1. KSr2AsBr2 in P-6m2: GW (G₀W₀@LDA) calculated E_g (direct) 0.990 eV
2. Sc2F3Cl3 in P-6m2: DFT (PBE) calculated E_g (direct) 2.169 eV
3. w-BN, +2% biaxial strain in the (0001) plane: GFN1-xTB (tight binding) calculated E_g (direct) 9.178 eV; vs observed: BN (hexagonal (h-BN), P63/mmc): smallest direct gap 6.45 eV (film, doped, 300 K, photocurrent excitation spectroscopy)
4. Al3V3N8 in R-3m: DFT (PBE) calculated E_g (direct) 0.423 eV